According to PET-OMAD-S (machine-learned potential), Tl9Sb2AsS9 (P3m1) ((11-20)-plane biaxial strain: +2%) has a volume of 27.0 Å^3/atom.
According to PBEsol, ordered Hf0.25Ti0.75O2 (Cmmm) has a volume of 9.5 Å^3/atom.
At the Tersoff (force field) level, ordered Si0.5Ge0.5 (P-6m2) (pressurized to 1 GPa) shows a volume of 21.0 Å^3/atom.
According to LDA, SnSSe (P2/m) has a volume of 23.1 Å^3/atom.
According to PBEsol, C15 ScAl2 (Fd-3m) ((001)-plane biaxial strain: +1.5%) has a volume of 18.2 Å^3/atom.
According to MACE-MPA-0 (machine-learned potential), I2O5 (P21/c) ((010)-plane biaxial strain: -3%) has a volume of 16.1 Å^3/atom.
According to PBEsol, MgZnO2 (P3m1) (P3m1 order with 17% unlike pairs) has a volume of 11.9 Å^3/atom.
According to PBEsol, TaW (Cmmm) (-3% uniaxial strain along [100]) has a volume of 16.4 Å^3/atom.
According to PBE, InGaTe2 (I222) (+2% biaxial strain in the (010) plane) has a volume of 31.9 Å^3/atom.
According to PBE, rutile FeF2 (P42/mnm) (-0.5% uniaxial strain along [001]) has a volume of 12.5 Å^3/atom. Experimentally, unstrained FeF2 (P42/mnm) has a volume of 12.16 Å³/atom (diffraction).
At the CHGNet 0.3.0 (machine-learned potential) level, K2WAuF6 (Fm-3m) shows a volume of 23.0 Å^3/atom.
At the rev-vdW-DF2 level, TiSSe (P63mc) shows a volume of 20.8 Å^3/atom.
At the PBE level, Na4PNF2 (P3m1) (at 9 GPa) shows a volume of 13.7 Å^3/atom.
According to PET-OMat-S (machine-learned potential), W2N (P-31m) ((0001)-plane biaxial strain: -1%) has a volume of 12.4 Å^3/atom.
According to MACE-MPA-0 (machine-learned potential), hexagonal close-packed Ni (uniaxial strain ∥ [1-100]: -0.8%) has a volume of 10.9 Å^3/atom. In experiments on unstrained Ni (Fm-3m), the volume is 10.94 Å³/atom (diffraction).
According to AM05, ordered Ge2.5Si0.5C (R3m) ((0001)-plane biaxial strain: -2%) has a volume of 16.5 Å^3/atom.
According to PBEsol, CeNi2B2C (I4/mmm) has a volume of 10.9 Å^3/atom.
At the PET-OMAD-S (machine-learned potential) level, NbZrSi2O8 (I-4m2) ((110)-plane biaxial strain: +3%) shows a volume of 10.9 Å^3/atom.
According to GFN1-xTB (tight binding), hexagonal close-packed Ru (pressurized to 2 GPa) has a volume of 13.9 Å^3/atom. In experiments on Ru (P63/mmc) at ambient pressure, the volume is 13.57 Å³/atom (diffraction).
According to r2SCAN+D3(BJ)-ATM, Ca3Ag3PAs2 (P-6) has a volume of 20.5 Å^3/atom.
At the rigid-ion Morse (force field) level, MnNiTi2O6 (R3) (remark: not the ground state) shows a volume of 10.8 Å^3/atom.
At the PBEsol level, InB2P3 (Imm2) shows a volume of 15.1 Å^3/atom.
According to PBE, ordered PbS0.5Se0.5 (R-3m) has a volume of 29.1 Å^3/atom.
According to WC, NaMgAs (P4/nmm) (-0.75% biaxial strain in the (001) plane) has a volume of 22.9 Å^3/atom. Experimentally, unstrained NaMgAs (P4/nmm) has a volume of 23.26 Å³/atom (diffraction).
According to PBE, NiFe2 (Fm-3m) has a volume of 13.8 Å^3/atom.
At the r2SCAN level, Be3Sn (P-6m2) shows a volume of 14.3 Å^3/atom.
At the PBEsol level, ZrSiO4 (F-43m) shows a volume of 23.3 Å^3/atom. In experiments on ZrSiO4 (I41/amd), the volume is 10.94 Å³/atom (diffraction).
At the LDA level, GaAl2 (P-3m1) ((0001)-plane biaxial strain: +1.2%) shows a volume of 16.1 Å^3/atom.
At the SevenNet-l3i5 (machine-learned potential) level, Cu3PdN (Pm-3m) ((110)-plane biaxial strain: +1.5%) shows a volume of 11.8 Å^3/atom.
At the LAK level, Sr2ScNbO6 (I4/m) (+1.5% uniaxial strain along [100]) shows a volume of 13.5 Å^3/atom.
According to PBE, Fe2Si (P63/mmc) has a volume of 11.4 Å^3/atom.
According to r2SCAN, LaBiAl2O6 (P-3m1) has a volume of 13.2 Å^3/atom.